Computed values

YRhH₆ in R3̄m (uniaxially strained by -2% along [0001]) was studied in r²SCAN, where its average volume per atom equals 8.1 Å³/atom.
yavapaiite-type BaZrP₂O₈ was studied in r²SCAN, where its average volume per atom equals 15.0 Å³/atom.
niobium gallium carbide MAX phase in P6₃/mmc (uniaxially strained by -0.5% along [0001]) was studied in HISS+SOC, where its average volume per atom equals 14.1 Å³/atom.
When C11H8BrN3O (P-1) at ambient pressure is measured, the volume is 11.07 Å³/atom (298 K, diffraction). C₁₁H₈BrN₃O in P1̄ (2 GPa) was studied in PET-OMat-S+D3(BJ) (machine-learned potential), where its average volume per atom equals 9.4 Å³/atom.